| compound | space group | system | expt. | theory | calculated bandgap energy [eV] |
|---|---|---|---|---|---|
| cubic CsPbF3 | Pm-3m | - | - | WC | 2.7 |
| tetragonal Mo<sub>5</sub>RuAl<sub>2</sub> | P-4m2 | +1.6% biaxial strain in the (110) plane, other dimensions held | - | PBE | 0.0 |
| rhombohedral BaHfO<sub>2</sub>F<sub>2</sub> | R3m | at 3 GPa | - | GLLB-SC | 7.7 |
| AgAlO2 | P63/mmc | +1.5% biaxial strain in the (0001) plane | AgAlO2 (Pna21): optical gap = 2.8 eV (give or take 0.1, at an unstated temperature, by diffuse reflectance, on a powder) | GW (G0W0 from PBEsol) | 2.8 |
| Y3Sc2AlN6 | P3m1 | +1.2% uniaxial strain along [11-20] | - | PBE | 0.2 |
| orthorhombic TiTaGeSi<sub>3</sub> | C222 | -1.5% biaxial strain in the (010) plane | - | LDA+SOC | 0.0 |
| tetragonal lanthanum copper oxyselenide | P4/nmm | -2.4% biaxial strain in the (001) plane, other dimensions held | unstrained LaCuOSe (ZrCuSiAs type, P4/nmm): band gap = 2.8 eV | HSEsol | 2.6 |
| rhombohedral GaAlN<sub>2</sub> | R-3m | at 3 GPa | - | GW (G0W0 from PBE) | 3.8 |
| spinel magnesium indium oxide | Fd-3m | - | - | LDA | 1.8 |
| rhombohedral LaYGa<sub>2</sub>O<sub>6</sub> | R32 | at 5 GPa | - | LDA | 3.6 |
| LaB6 | Pm-3m | -3% biaxial strain in the (111) plane | - | r²SCAN | 0.0 |
| tetragonal Mg<sub>2</sub>CdZnO<sub>4</sub> | P4mm | - | - | PBE0@PBE | 2.8 |
| indium monosulfide | - | two-dimensional (2D) nanosheet, -1.2% uniaxial strain along a shortest lattice vector | - | r²SCAN | 2.4 |
| monoclinic ZrTi<sub>6</sub>PtSi<sub>8</sub> | Pm | +2.25% uniaxial strain along [001] | - | r²SCAN | 0.0 |
| CsCl-type cesium bromide | - | - | band gap = 7.3 eV | LDA | 4.6 |
| NiAs-type molybdenum mononitride | P6<sub>3</sub>/mmc | +2% uniaxial strain along [1-100] | unstrained MoN (hexagonal, ordered, P63mc): band gap = 0 eV (a metal, no gap) | RPBE | 0.0 |
| YAlO3 | Imma | - | - | B3LYP+D3(BJ)-ATM | 6.5 |
| hexagonal InAlO<sub>3</sub> | P6<sub>3</sub>/mmc | +2% biaxial strain in the (0001) plane | - | HSE06@PBE | 3.8 |
| orthorhombic Li<sub>2</sub>Sn<sub>2</sub>O<sub>5</sub> | Ccc2 | +0.5% uniaxial strain along [010] | - | PBE+D3(BJ) | 2.0 |
| wurtzite aluminum nitride | P6<sub>3</sub>mc | +1.2% shear strain between [0001] and [1-100] | unstrained AlN (P63mc): band gap = 6.28 eV | RPBE+D4 | 4.4 |
| orthorhombic In<sub>2</sub>GaAlAs<sub>4</sub> | Pmm2 | -2.4% biaxial strain in the (100) plane | - | GW (G0W0 from PBE) | 0.9 |
| SnGe2Si3N8 | Pm | +3.6% biaxial strain in the (001) plane, other dimensions held | - | PBE0@PBE | 4.0 |
| hexagonal nickel monoaluminide | P-6m2 | - | NiAl (CsCl structure, Pm-3m): band gap = 0 eV (metallic, no gap) | LAK | 0.0 |
| trigonal InGaN<sub>2</sub> | P3m1 | - | In0.5Ga0.5N (alloy, wurtzite, P63mc): band gap = 1.75 eV (film, 295 K, optical absorption) | GW (G0W0 from PBE) | 0.8 |
| hexagonal sodium carbonate | - | +3% biaxial strain in the (0001) plane | - | HSE06@PBE | 4.9 |
| hexagonal AgIn | P-6m2 | +2% biaxial strain in the (11-20) plane, other dimensions held | - | PBE | 0.0 |
| MgCd4ZnTe6 | Cm | - | - | HSE06@PBE | 1.6 |
| hexagonal WBiI | P-6m2 | - | - | r²SCAN | 0.0 |
| orthorhombic In<sub>2</sub>Ga<sub>2</sub>AlN<sub>5</sub> | C222<sub>1</sub> | +1% uniaxial strain along [010] | - | HSE06@PBE | 1.6 |
| La2Si2O7 | P21/m | +1.5% biaxial strain in the (001) plane | - | HSE06 | 6.7 |
| rhombohedral PbIn<sub>2</sub>ZrO<sub>6</sub> | R32 | - | - | HSE06@PBE | 3.3 |
| trigonal Ga<sub>5</sub>AlN<sub>6</sub> | P31m | +1% uniaxial strain along [11-20] | - | HSE06@PBE | 3.3 |